DFT results

With HSE06, we obtain for the cesium sodium iron bromide CsNaFeBr4 in P-1 a theoretical band-gap energy of 3.57 eV.
With r²SCAN shifted to the HSE06 gap, we obtain for the calcium tantalum niobium oxide CaTaNbO6 in P-31c a photon energy at which the direct absorption coefficient reaches 1 μm⁻¹ of 5.45 eV, a theoretical E_onset − Eg of 0.05 eV, a photon energy at which the direct absorption coefficient reaches 10 μm⁻¹ of 5.58 eV, a coefficient of direct absorption for 589 nm light of 0.00 per μm and a theoretical maximum power conversion efficiency of a 0.5 μm thick solar cell from direct absorption of 0.0 %.
With r2SCAN, we obtain for Zr2VAl in P4/mmm a modulus of the vanadium nuclear quadrupole coupling e²Qq/h of 2.77 MHz, a highest pure quadrupole resonance frequency of vanadium of 0.594 MHz, an aluminum electric field gradient (Vzz) of -0.96 ×10²¹ V/m², a ηQ(Al) of 0.00, a modulus of the aluminum nuclear quadrupole coupling e²Qq/h of 3.40 MHz and a highest pure quadrupole resonance frequency of aluminum of 1.02 MHz.
With r2SCAN, we obtain for the gold gallium antimonide Au5GaSb in P4/mmm a number of 5s electrons per antimony atom in filled states of 1.9, an EF-referenced center of mass of the occupied Sb 5s partial DOS of -9.38 eV, a number of 5p electrons per antimony atom in filled states of 3.4 and an EF-referenced center of mass of the occupied Sb 5p partial DOS of -3.81 eV.
With r²SCAN+rVV10, we obtain for CuPt-ordered InSb0.5As0.5 in R3m an ε″ (interband, 0.5 eV) of 2.5, an ε″ (interband, 0.75 eV) of 2.5, an ε″ (interband, 1 eV) of 2.4, an ε″ (interband, 1.25 eV) of 2.7, an ε″ (interband, 1.5 eV) of 4.1 and an ε″ (interband, 2 eV) of 13.
Calculations on the vanadium sulfide VS2 in Fmm2 with r²SCAN+rVV10 yield an electron effective mass m* of 1.80 m0.
Calculations on rhombohedral perovskite LaCoO3 with HSE06 yield a theoretical band-gap energy of 2.67 eV. In the lab, LaCoO3 (R-3c) shows a band gap of 0.6 eV (rhombohedral distorted perovskite).
With r2SCAN, we obtain for the lutetium zirconium oxide Lu4Zr3O12 in P-1 a stiffness matrix element C44 of 90.2 GPa, a stiffness matrix element C55 of 93.0 GPa, a stiffness matrix element C66 of 99.6 GPa, a stiffness matrix element C14 of -10.5 GPa, a stiffness matrix element C15 of 3.8 GPa and a stiffness matrix element C16 of -0.9 GPa.